Calculated properties

An isolated sheet of monoclinic InGaSe$_{3}$ in P2$_{1}$/m (number of layers: 4) was studied in HSE06+D3(BJ), where its calculated band gap equals 1.81 eV.
A vanadium-on-titanium substitution in tetragonal TiTa$_{2}$Nb$_{5}$ in I4/mmm (1/4 substitution) was studied in PBEsol, where its substitution energy equals 0.10 eV.
Within PET-OMAD-S (machine-learned potential), monoclinic CsCuTiSe$_{3}$ in P2$_{1}$/m is found to have a bulk modulus of 34 GPa.
Within SevenNet-0 (machine-learned potential), IrCo9 in P-6m2 is found to have a formation energy of 0.04 eV per atom.
An yttrium-on-barium substitution in cubic barium zirconate in Pm$\bar{3}$m (1/8 substitution) was studied in PBEsol, where its calculated widest gap near the Fermi level equals 3.399 eV and its calculated gap between filled and empty levels equals 0.000 eV. In the lab, undoped BaZrO3 (cubic perovskite, Pm-3m) shows a band gap of 5.3 eV.
A neutral indium antisite on the iridium site in tetragonal BaIrPdIn$_{2}$ in P4/nmm (30-atom supercell, elemental reference states) was studied in r2SCAN+rVV10, where its formation energy equals -0.11 eV.
tetragonal PdTi$_{2}$Ge$_{2}$ (100) in P4/mbm (slab thickness = 9.6 Å) was studied in r²SCAN, where its surface energy equals 1.83 J/m².
orthorhombic nickel selenite (100) in Pnma (slab thickness = 11.7 Å) was studied in r2SCAN+rVV10 (remark: not the ground state), where its ionization potential equals 7.07 eV.
Within PBEsol, double perovskite barium calcium tungstate in Fm$\bar{3}$m is found to have a volume of 14.6 Å³ per atom. In the lab, Ba2CaWO6 (I4/m) shows a volume of 14.76 Å³/atom (diffraction).
Within PET-OMat-S (machine-learned potential), a neutral nickel monovacancy in monoclinic Pd$_{3}$NiSi$_{4}$ in Pm (32-atom supercell, elemental reference states) is found to have a formation energy of 1.71 eV.
Within BEEF-vdW, orthorhombic CdVO$_{3}$ (100) in Pnma (slab thickness = 21.4 Å) is found to have a largest spin moment on one atom of 0.967 μB.
cubic Rh$_{2}$NiAl in Fm$\bar{3}$m was studied in PET-OMat-S (machine-learned potential), where its shear modulus (Hill average) equals 69.21 GPa, its Young's modulus (Hill average) equals 186.4 GPa, its elastic constant C11 equals 237.2 GPa, its elastic constant C12 equals 185.6 GPa, its elastic constant C44 equals 130.6 GPa and its Poisson's ratio (Hill average) equals 0.347.
Within r²SCAN, hexagonal Sr$_{3}$RhN$_{3}$ (0001) in P6$_{3}$/m (slab thickness = 10.5 Å) is found to have a mean distance to the nearest neighbour of 2.195 Å, a distance between the film's outermost nuclei of 7.883 Å and a shortest distance between two atoms of 1.868 Å.
Within LDA, tetragonal Ba$_{4}$CaF$_{10}$ (100) in I4/m (slab thickness = 9.5 Å) (remark: doubtful: it includes the strain energy of another functional's geometry) is found to have a surface energy of 1.13 J/m².
Within r²SCAN, Cu substituting for Ni (site 3 of 3) in MnFe4Pt2Ni3 in P4mm (16.7% Cu) is found to have a density of states within about 0.4 eV of the Fermi level of 0.649 states/eV per atom, a spin polarisation near the Fermi level of -56.81 %, a net spin moment of the cell of 37.14 μB and a largest spin moment on one atom of 3.706 μB.
Within r2SCAN+rVV10, a manganese-on-gold substitution in orthorhombic BaLaAuTe$_{3}$ in Cmcm (1/6 substitution) (remark: doubtful: the moment doesn't fit the electron count, so bands are partly filled on this k-mesh) is found to have a net spin moment of the cell of 4.996 μB and a largest spin moment on one atom of 4.367 μB.